First-principles data

At the r2SCANh level, Tl2S in R3 shows a lattice constant a of 12.301 Å and a lattice constant c of 18.998 Å. In experiments on Tl2S (R3), a = 12.15, c = 18.19 Å (diffraction).
At the optB88-vdW level, farringtonite Mg3(PO4)2 in P21/c shows a calculated band gap of 5.18 eV.
At the r2SCAN+rVV10 level, C15 ZrZn2 shows a longitudinal speed of sound of 5.39 km/s, a transverse speed of sound of 3.17 km/s and a Debye temperature of 412 K. Experimentally, ZrZn2 (Fd-3m) has a Debye temperature of 340 K (single crystal, calorimetric, T^3 term of the specific heat below 7 K).
According to HSE06, ferroelectric lithium metatantalate in R3c has a lattice constant a of 5.138 Å and a lattice constant c of 13.789 Å. Measurements on it find a = 5.159, c = 13.745 Å (powder XRD).
At the LAK level, GdRu2 in P63/mmc shows a volume of 19.2 Å³ per atom.
At the revTPSS level, the rhenium phosphide Re2P in Pnma shows a formation energy of -0.35 eV per atom.
According to BEEF-vdW, perovskite barium zirconium trisulfide in Pnma has a volume of 25.5 Å³ per atom.
At the r²SCAN level, manganese distannide in I4/mcm shows a cohesive energy of 3.23 eV per atom.
At the HSEsol level, L21 Pd2TiSn shows a lattice constant a of 6.349 Å. In experiments on Pd2TiSn (Fm-3m), a = 6.335 Å (cubic MnCu2Al-type full Heusler, 300 K, powder XRD).
At the r²SCAN level, eskolaite (chromium sesquioxide) (remark: in its own antiferromagnetic order) shows a magnetic moment of 0.00 μB per atom.
At the vdW-DF-cx level, spinel manganous ferrite shows a magnetic moment of 0.71 μB per atom. Measurements on MnFe2O4 (Fd-3m) find a saturation moment per atom of 0.659 μB (spinel, polycrystal, 4.1 K, slowly cooled and annealed).
At the MS2 level, erbium vanadate in I41/amd (remark: 4f levels left out) shows a calculated band gap of 3.23 eV.
At the r2SCANh level, inverse spinel magnesium ferrite in Imma (remark: without LO-TO splitting) shows a highest zone-center phonon of 713 cm⁻¹.
At the HSEsol level, paramelaconite (Cu4O3) shows a formation energy of -0.64 eV per atom.
According to LDA, rocksalt rubidium fluoride in Fm-3m has a TO phonon at Γ of 172 cm⁻¹. When RbF (Fm-3m) is measured, the zone-centre TO phonon is 156 cm⁻¹ (infrared reflectivity oscillator fit).
According to GGA-PBEsol, the strontium bismuth oxide SrBi2O6 in P-31m has a volume of 16.0 Å³ per atom. Experimentally, SrBi2O6 (P-31m) has a volume of 15.77 Å³/atom (diffraction).
According to r2SCANh, stannic fluoride in I4/mmm has a lattice constant a of 4.062 Å and a lattice constant c of 7.849 Å. Experiment gives it a = 4.048, c = 7.93 Å (SnF4 type).
At the revTPSS level, 1T-titanium(IV) selenide (remark: without LO-TO splitting) shows a highest zone-center phonon of 301 cm⁻¹.
At the GGA-PBEsol level, K2Hg(CN)4 in Fd-3m shows a formation energy of 0.08 eV per atom. In experiments on it, the formation enthalpy is -32.2 kJ/mol.
At the vdW-DF3-opt2 level, potassium enneahydridorhenate in P-62m shows a formation energy of -0.29 eV per atom.
According to PBE0, V6O13 in C2/m has a volume of 11.4 Å³ per atom. In experiments on V6O13 (C2/m), the volume is 11.49 Å³/atom (diffraction).
According to GGA-PBE, η-TiNi3 in P63/mmc has a bulk modulus of 193 GPa.
At the r²SCAN level, hcp Ho in P63/mmc shows a bulk modulus of 44 GPa. Experimentally, Ho (P63/mmc) has a bulk modulus of 40.2 GPa (hcp, 300 K).
According to rev-vdW-DF2, the sodium antimonide NaSb in P21/c has a formation energy of -0.34 eV per atom. Experimentally, NaSb (P21/c) has a formation enthalpy of -66.11 kJ/mol, or -0.3426 eV/atom (selected value of Hultgren et al.).